First-principles data

Calculations on AuSe2Br6 [P-1, triclinic] (at 1 GPa) with r2SCAN+D3(BJ) (remark: doubtful) yield a first-shell Br bond distance (max.) of 2.553 Å.
With vdW-DF2, we obtain for intermetallic Ti4PdCu [Cmmm, orthorhombic] a density of states within about 0.2 eV of the Fermi energy of 0.617 states/eV per atom and a total-energy difference E − E_P4/mmm of -2.43 meV atom⁻¹.
With SevenNet-0 (machine-learned potential), we obtain for intermetallic ScCoZn [Imma, orthorhombic] a K_0 of 104 GPa.
Calculations on PbGeAs2O8 [C2/m, monoclinic] with DFT-PBEsol yield a computed E_g (direct) of 3.038 eV.
With DFT-PBEsol, we obtain for the barium calcium copper oxide BaCaCu4O6 [P2_1/m, monoclinic] a formation enthalpy of -1.35 eV per atom.
With DFT (LDA), we obtain for Bi3S3O2 [I4/mmm, tetragonal] a computed E_g (direct) of 0.323 eV.
Calculations on V2ZrS4Te2 [P-3m1, trigonal] with rev-vdW-DF2 yield a formation enthalpy of -1.00 eV per atom.
Calculations on intermetallic Hf3FeCo2 [P4/mmm, tetragonal] with PET-OMat-S (machine-learned potential) yield a K_0 of 149 GPa.
Calculations on intermetallic Ti2Co3Zn [R-3m, rhombohedral] with DFT-r2SCAN yield a formation enthalpy of -0.12 eV per atom.
Calculations on β-PbO [Pbcm, orthorhombic] (+0.8% uniaxial strain parallel to [001]) with rev-vdW-DF2 yield an E_strain of 0.298 meV atom⁻¹ and a uniaxial stress (+ tensile, − compressive) of 0.600 GPa.
Calculations on ordered TaGa0.75Al0.25 [Pmm2, orthorhombic] with DFT-r2SCAN yield a cell volume per atom of 16.2 Å3/atom.
With DFT-HSE06, we obtain for NiAs-type NbS [P6_3/mmc, hexagonal] (-0.75% uniaxial strain parallel to [11-20]) a computed energy band gap of 0.00 eV.
Calculations on Ta2SnS4Se2 [P3m1, trigonal] ((0001) biaxial strain, ε = +2.4%) with r2SCAN+D3(BJ) yield a density of states within about 0.2 eV of the Fermi energy of 0.683 states/eV per atom, an E_strain of 16.25 meV atom⁻¹ and a mean in-plane normal stress in the tension-positive convention of 4.874 GPa.
With DFT-r2SCAN, we obtain for the hafnium aluminum nitride Hf10Al6N [P-31m, trigonal] a density of states within about 0.4 eV of the Fermi energy of 0.684 states/eV per atom.
Calculations on CdTe [P6422] with SevenNet-l3i5 (machine-learned potential) yield a cell volume per atom of 32.4 Å3/atom. Measurements on CdTe (F-43m) find a volume of 34.01 Å³/atom (diffraction).
Calculations on the cadmium titanium oxide CdTiO3 [Pna2_1, orthorhombic] with DFT-r2SCAN yield a formation enthalpy of -2.55 eV per atom. In the lab, CdTiO3 (α) shows a formation enthalpy of -294.42 kcal/mol (298 K).
With DFT-HSE06, we obtain for SmSeF [P4/nmm, tetragonal] (same cell size and shape as SmSF) a magnetic moment of 1.67 Bohr magnetons per atom.
Calculations on Zn4S2SeTe [P3m1] with DFT-PBEsol yield a C13 of 39.21 GPa, a C33 of 127.8 GPa, a C44 of 23.28 GPa, a Voigt-Reuss-Hill Poisson ratio ν_VRH of 0.311, a longitudinal sound velocity v_l (polycrystalline) of 4.570 km/s and a transverse acoustic velocity v_T in polycrystalline form of 2.393 km/s.
Calculations on intermetallic Au2PdAg [Fm-3m, cubic] with RPA@PBEsol (remark: doubtful: it includes the strain energy of another functional's geometry) yield a formation enthalpy of -0.06 eV per atom.
With SevenNet-0 (machine-learned potential), we obtain for the cesium sodium ytterbium fluoride Cs2NaYbF6 [Fm-3m, cubic] a cell volume per atom of 19.3 Å3/atom.
Calculations on ScPt2Au [P4/mmm] with M11-L yield a density of states within about 0.2 eV of the Fermi energy of 0.325 states/eV per atom and an average Fermi velocity of 2.621 10⁵ m/s.
With TPSS, we obtain for Cu3Au-type Ni3In (NM calculation) a density of states within about 0.4 eV of the Fermi energy of 1.261 states/eV per atom.
With r2SCAN+rVV10, we obtain for the silver nickel aluminum telluride AgNi2AlTe4 [I-42m, tetragonal] (same cell size and shape as AgZn2AlTe4) a density of states within about 0.2 eV of the Fermi energy of 0.772 states/eV per atom.
With r2SCAN+D3(BJ), we obtain for WSn2S4Se2 [P3m1, trigonal] a volumetric mass density of 5.795 g/cm^3, a mean nearest-neighbor separation of 2.575 Å, a unit cell dimension a of 3.483 Å, a c-axis length of 19.30 Å and an avg. NN distance at the Sn site (6 neighbors) of 2.577 Å.
Calculations on LiCuZnHfS4 [P222] (-1% uniaxial strain along [010]) with HLE16 yield a m_e* of 0.75 m_e.
Calculations on Sr2Fe2CP2 [C2/m] with PET-OMat-S (machine-learned potential) (remark: without LO-TO splitting) yield a highest-frequency Γ mode without LO–TO splitting of 819 cm⁻¹.
With DFT-PBEsol, we obtain for the potassium copper phosphide K5CuP2 [R-3m, rhombohedral] (remark: doubtful) a hole eff. mass (directional harmonic avg.) of 2.193 m_e.
With AM05, we obtain for Mg2LuSbO6 [C2/m, monoclinic] (remark: doubtful) a hole eff. mass (directional harmonic avg.) of 1.312 m_e.
With HSE12, we obtain for BNH5Br [Cmc2_1, orthorhombic] a strong-absorption edge at α = 10 × 10⁴ cm⁻¹ of 7.603 eV, a R at 589 nm of 6.156 %, a real part of the complex refractive index at 589 nm of 1.660, an extinction coefficient at 589 nm of 0.000, a real part of the complex refractive index at 193 nm of 1.908 and an extinction coefficient at 193 nm of 0.000.
Calculations on CdMn2O4 [Imma] with PET-OMat-S (machine-learned potential) yield a cell volume per atom of 12.6 Å3/atom.
Calculations on cyclodecasulfur (S) [C2/c, monoclinic] with HSE06+D3(BJ) yield a computed E_g (direct) of 3.136 eV.
Calculations on the zirconium iron nickel arsenide Zr4FeNiAs2 [Pm, monoclinic] with rVV10 yield a formation enthalpy of -0.70 eV per atom.